compound	symmetry	experiment	functional	remark	result
Cd$_2$ZnS$_3$	Cmc2$_1$	-	DFT-PBEsol	-	average high-frequency dielectric constant 6.197; n$_∞$ (orientational average) 2.490
ordered Ga$_{0.5}$In$_{1.5}$O$_3$	R3	-	DFT-PBEsol	-	average high-frequency dielectric constant 4.963; n$_∞$ (orientational average) 2.228
AlGa3P3As	Amm2	-	DFT-PBEsol	-	average high-frequency dielectric constant 10.63; n$_∞$ (orientational average) 3.260
ordered Si$_{1.5}$Ge$_{1.5}$N$_4$	Pm	-	DFT-PBE	-	average high-frequency dielectric constant 4.714; n$_∞$ (orientational average) 2.171
Ga$_2$InSc$_2$Y$_2$N$_7$	Imm2	-	DFT-r2SCAN	-	average high-frequency dielectric constant 8.636; n$_∞$ (orientational average) 2.939
B1 strontium telluride	-	refractive index 2.408 (at 589 nm)	DFT-PBEsol	-	average high-frequency dielectric constant 6.235; n$_∞$ (orientational average) 2.497; birefringence Δn (n$_e$ − n$_o$) 0.000
cubic lead titanate	Pm$\bar{3}$m	PbTiO3 (P4mm): electronic permittivity 7 (300 K); PbTiO3 (tetragonal, P4mm): refractive index 2.75 (at 589 nm)	DFT-PBEsol	-	average high-frequency dielectric constant 8.639; n$_∞$ (orientational average) 2.939; birefringence Δn (n$_e$ − n$_o$) 0.000
ordered Zr$_{0.5}$Ti$_{0.5}$O$_2$	Pmc2$_1$	Zr0.5Ti0.5O2 (Pbcn): refractive index 2.2 (film, at 500 nm)	DFT-PBEsol	-	average high-frequency dielectric constant 3.819; n$_∞$ (orientational average) 1.954
HgSb$_2$O$_6$	P$\bar{3}$1m	-	DFT-PBE	doubtful	average high-frequency dielectric constant 5.255; n$_∞$ (orientational average) 2.292
hexagonal LiO	P63/mmc	-	DFT-PBE	-	average high-frequency dielectric constant 3.161; n$_∞$ (orientational average) 1.778; birefringence Δn (n$_e$ − n$_o$) 0.335
AlSb	F-43m	electronic permittivity 10.24, refractive index 3.4 (approximate)	DFT-PBE	doubtful	average high-frequency dielectric constant 12.16; n$_∞$ (orientational average) 3.487
ZnSnO3	C2/m	-	DFT-PBE	doubtful	average high-frequency dielectric constant 5.089